Calculated properties

r²SCAN predicts that LaThN2 (R-3m) has an intrinsic resistivity at 300 K of 23.7 μΩ·cm.

Experiment gives Sb2OS2 (P-1) a refractive index of 2.75 (kermesite, at 589 nm, anisotropic crystal). r²SCAN with independent particles and HSE06's gap, at long wavelengths gives Sb2OS2 (P-1) a static birefringence Δn (IPA) of 0.170 and a static refractive index in the independent-particle approximation of 2.99.

r²SCAN+rVV10 predicts that Sr2N (R-3m) has a theoretical energy band gap of 0.00 eV.

r²SCAN gives Zr3SiO (Cmcm) a net magnetization of 0.00 Bohr magnetons per atom.

r²SCAN gives monazite-type SrSeO4(010) an E_surf of 0.38 J/m2.

r²SCAN+rVV10 gives ordered CdSe0.5S0.5(01-18) (R3m) an E_surf of 0.52 J/m2.

r²SCAN predicts that Sr2AuTaO6 (P21/m) has a net magnetization of 0.00 Bohr magnetons per atom.

the bands' velocities (r²SCAN, with PBEsol's spin-orbit correction) gives YThN2 (P4/mmm) a bare plasma frequency from the r2SCAN functional, after any correction for spin-orbit effects of 5.51 eV.

r²SCAN+U predicts that the (010) surface of TlBa2FeO5 (C2/c) has an E_surf of 0.86 J/m2.

r²SCAN+rVV10, from the optical spectrum gives Bi3In3Se8 (R-3m) a conduction-electron plasma energy of 2.91 eV.

AMSET (on HSE06's bands) gives orthorhombic Sr2Si an electron mobility (μe) in the PD of 134.5 cm²/Vs and a photodiode hole mobility μh of 39.8 cm²/Vs.

r²SCAN0 predicts that DyNbO4 (C2/c) has an electronic part of the relative permittivity (εel) of 4.09, a lowest optical phonon frequency ω_opt(Γ) of 123 cm-1 and a highest zone-centre vibrational frequency including the LO shift of 879 cm-1.

r²SCAN, from the optical spectrum gives γ-Cu5Zn8 a conduction-electron plasma energy of 6.11 eV.

r²SCAN predicts that In2V2O7(010) (C2/m) has an E_surf of 0.80 J/m2.

r²SCAN gives Hg2BeTe3(132) (Imm2) an E_surf of 0.20 J/m2.

r²SCAN+rVV10 predicts that GaGeSb (P-3m1) has a lowest mode Grüneisen parameter among Γ-point phonons above 50 cm⁻¹ of 0.88, a mode Grüneisen parameter γi for the highest zone-centre optical mode of 1.35, a Raman pressure coefficient ∂ω/∂p (highest-frequency Raman line) of 5.88 cm⁻¹ per GPa, a pressure coefficient dν/dP of the highest optical mode at Γ of 5.88 cm⁻¹ per GPa, a highest zone-centre vibrational wavenumber excluding the longitudinal-optical (LO) shift of 254 cm-1 and a B (hydrostatic compression) of 58 GPa.

DD-r²SCANH with spin-orbit coupling gives BaCa2(AsO4)2 (R-3) a theoretical energy band gap of 7.73 eV.

HSE predicts that rh-In2O3 (carriers: holes, level: amset-hse06, length: 16, thickness: 5, oxide: 1, gates: 2, supply: 0.7, off: -8) has a SS of the p-type device of 74 mV per decade, a PMOS DIBL of 70 mV/V, a hole drift mobility along the source–drain axis of 11.8 cm²/Vs and a channel hole scattering rate Γ_POP due to polar optical phonons of 47.2 per ps.

r²SCAN gives CuZn2GaTe4 (I-42m) a crystal density of 5.76 g/cc, a formation energy with respect to competing phases of 5 meV atom⁻¹ and a cohesive energy per atom of 2.80 eV atom⁻¹.

r²SCANh gives CaB2O4-I a low-frequency dielectric constant of 7.1.

r²SCAN gives MgBe2Te3 (Cmc21) (temperature: 300) a lattice thermal conductivity along the c axis at 300 K (BTE, r2SCAN) of 18.43 W m-1 K-1.

derived from AMSET without the carriers' screening of phonons (r²SCAN's bands fitted to HSE06's, with spin-orbit coupling), and from the phonons' Boltzmann equation (r²SCAN) gives Mg2SnGeN4 (Pc) (temperature: 300, bands: hse06, carriers: electrons, doping: 19) a maximum n-type thermoelectric figure of merit at 300 K using the computed κL of 0.0028.

r²SCAN gives SrCo2Ga3 (Cmcm) a crystal density of 6.69 g/cc, a formation energy with respect to competing phases of 31 meV atom⁻¹, a cohesive energy per atom of 3.63 eV atom⁻¹ and a N(EF) of 0.52 per eV per atom.

r²SCAN gives KLaSe2(10-14) (R-3m) an E_surf of 0.37 J/m2.

Experimentally, ZnS (P63mc) has a volume of 19.81 Å³/atom (4-layer polytype, diffraction). r²SCAN predicts that 4H-ZnS (P63mc) has an atomic volume of 19.6 Å3/atom.

GGA-PBEsol gives YHf3N4 (Cmmm) a theoretical energy band gap of 0.00 eV.

r²SCAN predicts that Zr4CN (C2/m) has a bulk modulus K of 136 GPa.

HSE predicts that Cs6MgS4 (P63mc) has a theoretical Eg (direct) of 2.74 eV and a theoretical band-gap energy (incl. SOC) of 2.74 eV.

Measurements on Ga2AlN3 (alloy, P63mc) find a band gap of 4.09 eV (film, photoluminescence peak). HSE gives Ga2AlN3 (Cmc21) a theoretical Eg (direct) of 4.02 eV, a crystal density of 5.23 g/cc and a formation energy with respect to competing phases of 2 meV atom⁻¹.

HSE gives m = 4 monophosphate tungsten bronze W2O4(PO4) (remark: without scattering by electrons; metallic, and in good metals electrons carry most of the heat; the lattice part leaves out scattering by electrons, so may be too high) a HSE06 lattice thermal conductivity in the a direction at 300 K from the phonon BTE of 2.93 W m-1 K-1, a BTE-calculated LTC along the b axis at 300 K using HSE06 of 4.76 W m-1 K-1, a κL,c (300 K, BTE, HSE06) of 3.32 W m-1 K-1, an average isotopically pure lattice thermal conductivity at 300 K (BTE, HSE06) of 3.70 W m-1 K-1 and a κph at 300 K along the most thermally conductive direction, from the BTE at the HSE06 level of 4.76 W m-1 K-1.

HSE predicts that AlSiTe (R-3m) has a theoretical energy band gap of 1.49 eV.

r²SCAN predicts that ZnTiNb2O8 (C2/c) has a modulus of elasticity in shear of 70.8 GPa and an elastic modulus of 188 GPa.